Computed values

crystal & symmetry & system & theory & remark & result & expt. \\
\hline
w-AlN & - & - & DFT (PBE) & - & computed direct gap E$_g$,dir 4.268 eV & band gap 6.2 eV (wurtzite, 298 K) \\
SnTi$_2$O$_6$ & No. 5 & - & r2SCAN meta-GGA & - & computed direct gap E$_g$,dir 4.179 eV & - \\
KBrF$_6$ & No. 148 & - & SevenNet-l3i5 (machine-learned potential) & without LO-TO splitting & highest Γ-point phonon frequency 565 cm⁻¹ & highest zone-centre phonon 566 cm⁻¹ (powder, Raman spectroscopy at room temperature) \\
In6AlPAs6 & Cm & +2% biaxial strain in the (010) plane & r2SCAN meta-GGA & - & strain energy per atom 8.208 meV per atom; average in-plane stress (tensile positive) 2.382 GPa & - \\